Simulation summary

Crystal, Symmetry, Method, Remark, Result, lab value
tetragonal As4Be2SiSn, I-4, HSE06, -, theoretical least direct gap 1.67 eV; theoretical band gap with spin-orbit coupling 1.18 eV, -
rhombohedral lead bismuth selenide Pb4Bi2Se7, R-3m, HSE06, -, theoretical least direct gap 0.82 eV; theoretical band gap with spin-orbit coupling 0.26 eV, -
monoclinic barium bismuth oxide Ba2Bi2O5, P2_1/c, HSE06, -, theoretical least direct gap 2.95 eV; theoretical band gap with spin-orbit coupling 2.70 eV, -
gittinsite (CaO7Si2Zr), -, HSE06, -, theoretical least direct gap 6.64 eV, -
orthorhombic KO8P3, Pnma, HSE06, -, theoretical least direct gap 7.12 eV, -
ZrTi2N4, Fd-3m, HSE06, -, theoretical least direct gap 1.55 eV; theoretical band gap with spin-orbit coupling 1.15 eV, -
BaCuSiTe3, Pc, HSE06, -, theoretical least direct gap 2.27 eV; theoretical band gap with spin-orbit coupling 1.96 eV, BaCuSiTe3 (monoclinic): band gap 1.65 eV
orthorhombic gallium oxide GaO, Imm2, HSE06, -, theoretical least direct gap 2.84 eV, -
trigonal CdSb4Se7, P-3m1, HSE06, -, theoretical least direct gap 0.43 eV; theoretical band gap with spin-orbit coupling 0.31 eV, -
rhombohedral CdGa4SSb4, R3m, HSE06, -, theoretical least direct gap 0.76 eV; theoretical band gap with spin-orbit coupling 0.52 eV, -
trigonal GeMgO6Te, P-31c, HSE06, -, theoretical least direct gap 5.00 eV; theoretical band gap with spin-orbit coupling 4.89 eV; density 5.47 g/cm³; energy above competing phases -10 meV/atom, -
Mg4ZnSe5, Cmc21, HSE06, -, theoretical least direct gap 3.39 eV, -
orthorhombic barium scandium oxide Ba2Sc2O5, Ima2, HSE06, -, theoretical least direct gap 4.21 eV, -
rhombohedral indium fluoride InF3, R-3c, r2SCAN, -, theoretical least direct gap 5.18 eV, band gap 8.2 eV
rhombohedral O12TeY6, R-3, HSE06, -, theoretical least direct gap 4.92 eV, -
orthorhombic Cl2Pb, -, HSE06, -, theoretical least direct gap 4.97 eV; theoretical band gap with spin-orbit coupling 4.14 eV, "band gap 4.86 eV (probably a direct gap, at an unstated temperature, from optical spectra, on microcrystals embedded in NaCl), band gap 4.86 eV (orthorhombic, 5 K, from n=1 and n=2 excitons, assumed hydrogenic, exciton series)"
cubic ordered Hg0.25Cd0.75Te, P-43m, r²SCANh, -, theoretical least direct gap 1.17 eV; density 6.20 g/cm³; energy above competing phases 4 meV/atom, "Hg0.25Cd0.75Te (alloy, F-43m): optical gap 1.03 eV (film, electrodeposited, annealed at 300 C, optical absorption)"
monoclinic Ag2CdS2Se2Si, C2, HSE06, -, theoretical least direct gap 1.86 eV; theoretical band gap with spin-orbit coupling 1.70 eV, -
rhombohedral OPSmZn, R-3m, HSE06, 4f levels left out, theoretical least direct gap 2.18 eV; theoretical band gap with spin-orbit coupling 1.99 eV, -
orthorhombic zirconium tantalum nitride ZrTaN3, Pnma, HSE06, -, theoretical least direct gap 0.47 eV; theoretical band gap with spin-orbit coupling 0.48 eV, -
monoclinic scandium tin oxide Sc2Sn2O7, P2_1/m, HSE06, -, theoretical least direct gap 3.22 eV, -
ZrRhSb, F-43m, HSE06, -, theoretical least direct gap 2.49 eV; theoretical band gap with spin-orbit coupling 1.49 eV, -
cubic ordered ZnSe0.25S0.75, P-43m, HSE06, -, theoretical least direct gap 3.03 eV, -
KScS2, R-3m, HSE06, -, theoretical least direct gap 3.72 eV, -